First-principles data

Pt₃AsTe [R3̄m] by r2SCAN+D4 → average volume per atom 19.5 Å^3/atom
sodium holmium tetrafluoride (NaHoF₄) [C2/c] by r2SCAN0 → average volume per atom 12.9 Å^3/atom
rubidium copper trifluoride (RbCuF₃) [I4/mcm] by r2SCAN meta-GGA → average volume per atom 14.2 Å^3/atom
CaMgAg₅ [I4̄m2] by r2SCAN meta-GGA → average volume per atom 19.8 Å^3/atom
Mn7CoBi4Sb4 [P-1] by r2SCAN meta-GGA → average volume per atom 22.5 Å^3/atom
CaDy₃Ni₆P₆O₂ [Pmma] by r2SCAN meta-GGA → average volume per atom 14.6 Å^3/atom
GaSeCl [Pmn2₁] by HSE06+D3 → average volume per atom 25.1 Å^3/atom
B6C [C2/m] by r2SCAN meta-GGA → average volume per atom 7.7 Å^3/atom; vs expt.: B6C (Cmcm): volume 8.21 Å³/atom (diffraction)